Crystal & Space group & System & experiment & Theory & Result \\
\hline
ScNi2 & Fd-3m & - & a = 6.926 Å (C15 Cu2Mg type) & DFT (PBEsol) & lattice constant a 6.811 Å; density 6.824 g/cm³; mean distance to the nearest neighbour 2.547 Å \\
VP2O7 & P2_1 & +2.4% (100) biaxial strain & VP2O7 (P21): a = 4.772, b = 7.871, c = 6.862 Å (powder, diffraction, on the paper's own axes) & DFT (PBE) & lattice constant a 4.821 Å; lattice constant b 8.305 Å; lattice constant c 7.050 Å; density 2.742 g/cm³; mean distance to the nearest neighbour 1.573 Å; shortest distance from P to its first shell of neighbours 1.515 Å \\
Rb2CaHfSe4 & C2/m & uniaxial strain ε = +1.2% along [100] & - & DFT (PBEsol) & lattice constant a 15.97 Å; lattice constant b 4.028 Å; lattice constant c 7.201 Å; density 5.139 g/cm³; mean distance to the nearest neighbour 2.877 Å; shortest distance from Rb to its first shell of neighbours 3.350 Å \\
AgNiCu2Al4 & Pmmm & +4.5% (001) biaxial strain & - & DFT (PBE) & lattice constant a 3.133 Å; lattice constant b 6.119 Å; lattice constant c 5.824 Å; density 5.972 g/cm³; mean distance to the nearest neighbour 2.600 Å; shortest distance from Ag to its first shell of neighbours 2.692 Å \\
TiAl2 & Cmmm & - & a = 3.959, b = 12.094, c = 4.032 Å (diffraction, on the paper's own axes); TiAl2 (I41/amd): density = 3.512 g/cm³ (X-ray density) & DFT (PBE) & lattice constant a 3.931 Å; lattice constant b 12.15 Å; lattice constant c 4.007 Å; density 3.535 g/cm³; mean distance to the nearest neighbour 2.731 Å; shortest distance from Al to its first shell of neighbours 2.716 Å \\
GeSi5 & C2/m & - & - & DFT (PBEsol) & lattice constant a 6.678 Å; lattice constant b 11.57 Å; lattice constant c 6.374 Å; density 2.873 g/cm³; mean distance to the nearest neighbour 2.357 Å; β of the conventional cell 90.02 ° \\
PdPtGeSi & Pm & at 7.5 gigapascals & - & DFT (PBE) & lattice constant a 5.637 Å; lattice constant b 3.559 Å; lattice constant c 6.093 Å; density 10.93 g/cm³; mean distance to the nearest neighbour 2.448 Å; shortest distance from Pt to its first shell of neighbours 2.416 Å \\
InGa2Al2P5 & R3m & - & - & DFT (PBEsol) & lattice constant a 3.913 Å; lattice constant c 48.08 Å; density 3.618 g/cm³; mean distance to the nearest neighbour 2.374 Å; shortest distance from P to its first shell of neighbours 2.351 Å; longest distance from P to its first shell of neighbours 2.534 Å \\
Ag9InSnSb & P4mm & uniaxial strain ε = +1.6% along [110] & - & DFT (PBE) & lattice constant a 4.261 Å; lattice constant c 12.91 Å; density 9.401 g/cm³; mean distance to the nearest neighbour 2.981 Å; shortest distance from Ag to its first shell of neighbours 2.981 Å; longest distance from Ag to its first shell of neighbours 3.069 Å \\
SiWO5 & Pm & +1.5% (001) biaxial strain & - & DFT (PBEsol) & lattice constant a 5.079 Å; lattice constant b 3.308 Å; lattice constant c 6.242 Å; density 4.993 g/cm³; mean distance to the nearest neighbour 1.742 Å; shortest distance from O to its first shell of neighbours 1.664 Å \\
10H-zinc sulfide & - & uniaxial strain ε = +1.5% along [11-20] & unstrained ZnS (phase not stated): density = 4.088 g/cm³ (single crystal, 300 K); unstrained ZnS (wurtzite 10H, P63mc): a = 3.824, c = 31.2 Å & DFT (PBEsol) & lattice constant a 3.784 Å; lattice constant c 30.84 Å; density 4.189 g/cm³; mean distance to the nearest neighbour 2.320 Å; shortest distance from S to its first shell of neighbours 2.319 Å; longest distance from S to its first shell of neighbours 2.328 Å \\
IrPdSi2 & Pmn2_1 & - & - & r2SCAN meta-GGA & lattice constant a 3.509 Å; lattice constant b 5.448 Å; lattice constant c 6.070 Å; density 10.15 g/cm³; mean distance to the nearest neighbour 2.397 Å; shortest distance from Ir to its first shell of neighbours 2.409 Å \\
titanium orthosilicate & Cmmm & - & - & DFT (PBE) & lattice constant a 6.296 Å; lattice constant b 6.360 Å; lattice constant c 2.805 Å; density 4.138 g/cm³; mean distance to the nearest neighbour 1.840 Å; shortest distance from Ti to its first shell of neighbours 1.927 Å \\
ordered SrHf0.5Ti0.5O3 & Amm2 & uniaxial strain ε = +1.2% along [100] & - & r2SCAN meta-GGA & lattice constant a 8.056 Å; lattice constant b 5.696 Å; lattice constant c 5.721 Å; density 6.295 g/cm³; mean distance to the nearest neighbour 2.098 Å; shortest distance from Sr to its first shell of neighbours 2.713 Å \\
Cs2PbF6 & Fm-3m & at 1 GPa & - & r2SCAN meta-GGA & lattice constant a 9.048 Å; density 5.263 g/cm³; mean distance to the nearest neighbour 2.329 Å; shortest distance from Pb to its first shell of neighbours 2.079 Å; longest distance from Pb to its first shell of neighbours 2.079 Å; change in volume -5.436 % \\
MgCuO2 & P4mm & at 4 gigapascals & - & rev-vdW-DF2 & lattice constant a 3.872 Å; lattice constant c 9.539 Å; density 4.176 g/cm³; mean distance to the nearest neighbour 1.948 Å; shortest distance from O to its first shell of neighbours 1.940 Å; longest distance from O to its first shell of neighbours 1.955 Å \\
Na2AgInP2 & P-4m2 & - & - & DFT (PBE) & lattice constant a 4.273 Å; lattice constant c 7.174 Å; density 4.192 g/cm³; mean distance to the nearest neighbour 2.786 Å \\
rhombohedral bismuth & R-3m & - & a = 4.546 Å (rhombohedral), density = 9.8 g/cm³ (A7, 293 K) & DFT (PBE) & lattice constant a 4.591 Å; lattice constant c 12.10 Å; density 9.431 g/cm³; mean distance to the nearest neighbour 3.111 Å \\
Rb2N2O3Se2S & Pm & - & - & DFT (PBEsol) & lattice constant a 5.665 Å; lattice constant b 6.260 Å; lattice constant c 6.745 Å; density 3.051 g/cm³; mean distance to the nearest neighbour 1.771 Å; β of the conventional cell 96.06 ° \\
Fe2CoPd2Ni3 & C2/m & +1.6% biaxial strain in the (010) plane & - & DFT (PBEsol) & lattice constant a 9.002 Å; lattice constant b 5.092 Å; lattice constant c 5.153 Å; density 9.585 g/cm³; mean distance to the nearest neighbour 2.546 Å; shortest distance from Pd to its first shell of neighbours 2.546 Å \\
WMoP2As2 & Cm & +1% uniaxial strain along [001] & - & DFT (PBEsol) & lattice constant a 11.41 Å; lattice constant b 3.183 Å; lattice constant c 5.180 Å; density 8.680 g/cm³; mean distance to the nearest neighbour 2.359 Å; shortest distance from W to its first shell of neighbours 2.465 Å \\
ordered TiGe0.5Si1.5 & C222 & uniaxial strain ε = -0.75% along [001] & - & r2SCAN meta-GGA & lattice constant a 4.853 Å; lattice constant b 8.343 Å; lattice constant c 8.526 Å; density 4.862 g/cm³; mean distance to the nearest neighbour 2.523 Å; shortest distance from Ti to its first shell of neighbours 2.532 Å \\
ordered TiSi0.5Ge1.5 & C222 & +1% (001) biaxial strain & - & DFT (PBEsol) & lattice constant a 4.981 Å; lattice constant b 8.531 Å; lattice constant c 8.643 Å; density 6.180 g/cm³; mean distance to the nearest neighbour 2.576 Å; shortest distance from Ge to its first shell of neighbours 2.564 Å \\
Mg2Cd2S3Se & Cmmm & - & - & DFT (PBE) & lattice constant a 7.700 Å; lattice constant b 10.91 Å; lattice constant c 3.848 Å; density 4.609 g/cm³; mean distance to the nearest neighbour 2.705 Å; shortest distance from Cd to its first shell of neighbours 2.699 Å \\
RuCo3Si8 & R-3m & at 6 gigapascals & - & r2SCAN meta-GGA & lattice constant a 3.718 Å; lattice constant c 38.19 Å; density 5.476 g/cm³; mean distance to the nearest neighbour 2.269 Å; shortest distance from Si to its first shell of neighbours 2.215 Å; longest distance from Si to its first shell of neighbours 2.663 Å \\
LaYAl2O6 & Imm2 & - & - & r2SCAN meta-GGA & lattice constant a 5.300 Å; lattice constant b 7.486 Å; lattice constant c 5.321 Å; density 5.942 g/cm³; mean distance to the nearest neighbour 1.984 Å \\
tetragonal lead titanate & - & uniaxial strain ε = +1.5% along [110] & unstrained PbTiO3 (tetragonal perovskite, P4mm): a = 3.902, c = 4.156 Å (single crystal, 298 K, neutron diffraction); unstrained PbTiO3 (tetragonal, P4mm): density = 7.95 g/cm³ (single crystal, 293 K) & DFT (PBE) & lattice constant a 3.868 Å; lattice constant c 4.686 Å; density 7.180 g/cm³; mean distance to the nearest neighbour 1.994 Å; shortest distance from O to its first shell of neighbours 1.741 Å; longest distance from O to its first shell of neighbours 1.998 Å \\
Ba4Fe2O7 & P21/c & - & - & PBE+U & lattice constant a 7.190 Å; lattice constant b 5.816 Å; lattice constant c 11.52 Å; β of the conventional cell 113.7 ° \\
Mo3Sb7 & Im-3m & at 2 GPa & Mo3Sb7 (Im-3m) at ambient pressure: a = 9.569 Å (Guinier X-ray powder diffraction) & DFT (PBE) & lattice constant a 9.608 Å; density 8.539 g/cm³; mean distance to the nearest neighbour 2.811 Å; shortest distance from Mo to its first shell of neighbours 2.799 Å; longest distance from Mo to its first shell of neighbours 3.028 Å; change in volume -1.775 % \\
Ni2In-type MnNiGe & - & - & a = 4.066, c = 5.392 Å (Ni2In type) & DFT (PBE) & lattice constant a 4.085 Å; lattice constant c 5.260 Å; density 8.139 g/cm³; mean distance to the nearest neighbour 2.449 Å; shortest distance from Ge to its first shell of neighbours 2.358 Å; longest distance from Ge to its first shell of neighbours 2.700 Å \\
ordered MnSe0.5Te0.5 & P2/m & uniaxial strain ε = +1.5% along [001] & - & r2SCAN meta-GGA & lattice constant a 3.980 Å; lattice constant b 3.981 Å; lattice constant c 5.719 Å; density 5.799 g/cm³; mean distance to the nearest neighbour 2.815 Å; shortest distance from Se to its first shell of neighbours 2.815 Å \\
rutile titanium dioxide & - & -3% (001) biaxial strain & unstrained TiO2 (rutile, P42/mnm): density = 4.3 g/cm³; unstrained TiO2 (tP6, P42/mnm): a = 4.59 Å & DFT (PBE) & lattice constant a 4.507 Å; lattice constant c 3.030 Å; density 4.311 g/cm³; mean distance to the nearest neighbour 1.938 Å; shortest distance from O to its first shell of neighbours 1.938 Å; longest distance from O to its first shell of neighbours 1.963 Å \\